[HSE06] CsTl₂NbTe₄(001) surface (I4̄2m, no. 121), 13.5 Å thin film: calculated E_gap = 2.4 eV
[r2SCAN] V₃W₃Mo₂(010) surface (Immm, no. 71), 8.7 Å thin film: mean nearest-neighbor separation = 2.623 Å, vertical distance between the film's topmost and bottommost nuclei = 6.528 Å, separation of the closest pair of atoms = 2.606 Å
[HSE06] SrCaHgAs₂ (Cmc2₁, no. 36): formation energy = -1.0 eV per atom
[PBEsol] Ni2Si, (100) film, about 8 Å thick, with Pt for the outermost Ni: work function = 5.1 eV
[r²SCAN+D3(BJ)] tetradymite-type Sb₂SeTe₂, Ga substituting for Sb, 1 out of 14: substitutional energy = -0.2 eV
[r2SCAN] TiVO3 (R32), neutral V vacancy, 40-atom cell (remark: not the ground state): DOS within ~0.4 eV of EF = 0.340 states/eV per atom, spin polarization P close to the Fermi level = 27.61 %, net spin magnetisation per cell = 16.95 μB, max. atomic spin moment ms = 1.856 μB
[r²SCAN+D3(BJ)] AgNCO (Cmcm, no. 63), neutral N vacancy, 32 atoms per supercell: average nearest-neighbor outward relaxation at the defect site = -0.619 Å, max. displacement of host atoms = 1.576 Å
[SCAN] SnGeO4 (Pmmm) (remark: doubtful: it includes the strain energy of another functional's geometry): formation energy = -1.8 eV per atom
[PBEsol] PtPd₈As₂(110) surface (C2/m, no. 12), 11.5 Å thin film: surface formation energy = 1.6 J/m²
[PBEsol] LiH2SeI (Pmma), neutral H vacancy, 40-atom cell: net spin magnetisation per cell = 1 μB, max. atomic spin moment ms = 0.177 μB
[LDA] MgYAu2 (P4/mmm): volume = 19 Å^3/atom
[HSE06] NaAcPo2 (R-3m), (11-20) surface, 12.0 Å film: calculated minimum vertical band gap = 1.672 eV
[HSE06] MgNbCo₂(110) surface (Fm3̄m, no. 225), 6.3 Å thin film: work function = 4.4 eV
[WC] GaGe₂Bi(110) surface (I4̄2d, no. 122), 10.6 Å thin film: work function = 4.3 eV
[PBEsol] Sr₄PSbI₂ (P2/m, no. 10): formation energy = -1.5 eV per atom
[r2SCAN] cubic double perovskite strontium aluminum niobate, Y substituting for Nb, 1 out of 4: substitutional energy = 4.6 eV
[HSE06] LiNbO3-type magnesium metatitanate (R3c, no. 161), Mn substituting for Ti, 1 out of 8: a-axis lattice constant = 5.047 Å, unit-cell edge length c = 13.63 Å, avg. dopant–NN distance (3 neighbors) = 1.844 Å, relative change in volume per atom = -1.021 %
[r2SCAN] Ca3Ni2Sn4 (C2/m), Al substituting for Sn (9-fold site), 1 in 16: substitutional energy = 0.3 eV
[optB88-vdW] Ti₉Ta₂Pd₁₆ (Fmm2, no. 42), dopants far apart: DOS within ~0.4 eV of EF = 0.832 states/eV per atom
[HSE06+D3(BJ)] HfSn3S6Se2 (P3m1), neutral S vacancy (site 2 of 6), 36-atom cell, from the pure elements (remark: doubtful: it includes the strain energy of another functional's geometry): ΔEf = 1.9 eV
[r2SCAN] Zr₂NbCN₂ (P3̄m1, no. 164), Si substituting for C, 11.1% Si doping: a-axis lattice constant = 3.255 Å, unit-cell edge length c = 7.926 Å, avg. dopant–NN distance (6 neighbors) = 2.474 Å, relative change in volume per atom = 1.864 %
[HSE06] BaCa₂Ti₂H₁₄ (I4/mmm, no. 139), neutral H vacancy (2-fold site), 38 atoms per supercell: calculated widest gap in the density of states around EF = 1.516 eV, calculated occupied-unoccupied gap = 1.516 eV, net spin magnetisation per cell = 1 μB, max. atomic spin moment ms = 0.522 μB
[HSE03] ZrCd₃(111) surface (Pm3̄m, no. 221), 10.0 Å thin film (remark: doubtful): DOS within ~0.2 eV of EF = 0.694 states/eV per atom
[mBEEF] Hf₃Zr₂V₃N₈ (R3m, no. 160), O substituting for N (site 5 of 8), 12.5% O doping: DOS within ~0.4 eV of EF = 0.440 states/eV per atom, spin polarization P close to the Fermi level = 17.06 %, net spin magnetisation per cell = 2.702 μB, max. atomic spin moment ms = 1.943 μB
[HSE06] Y₄AgAl₃, (110)-oriented slab, approximately 10 Å thick, with Cd on the outermost Al sites: calculated E_gap = 0.0 eV
[PBEsol] FrAu₃Se₂ (C2/m, no. 12): modulus of rigidity (Hill average) = 5.77 GPa, Young's modulus (Voigt–Reuss–Hill average) = 15.01 GPa, νH = 0.300, speed of sound (longitudinal, polycrystalline) = 1.507 km s⁻¹, transverse acoustic velocity vT in polycrystalline form = 0.806 km s⁻¹, ΘD (elastic) = 86.00 K
[HSE06] Ga₅P₂Sb₃(100) surface (Imm2, no. 44), 6.2 Å thin film: calculated E_gap = 0.7 eV; vs measured: GaP0.40Sb0.60 (alloy, zinc blende, F-43m): band gap 1.04 eV (film, 300 K, spectroscopic ellipsometry)
[BEEF-vdW] PbBi₂S₄ (R3̄m, no. 166), neutral Bi self-interstitial, relative to the pure elements, supercell of 28 atoms (remark: doubtful: it includes the strain energy of another functional's geometry): ΔEf = 3.1 eV
[HISS] Ag₈In₃ (C2/m, no. 12): DOS within ~0.4 eV of EF = 0.229 states/eV per atom
[HSE06+D3] HfI4 (P2/c), Zr substituting for Hf, 8.33% Zr: calculated widest gap in the density of states around EF = 2.985 eV, calculated occupied-unoccupied gap = 2.985 eV
[r2SCAN] BaAgCrTe₃(001) surface (P2₁/m, no. 11), 9.5 Å thin film: work function = 5.2 eV
[HSEsol] Pd₂Ag₂Al(110) surface (I4/mmm, no. 139), 4.1 Å thin film (remark: doubtful: it includes the strain energy of another functional's geometry): surface formation energy = 1.4 J/m²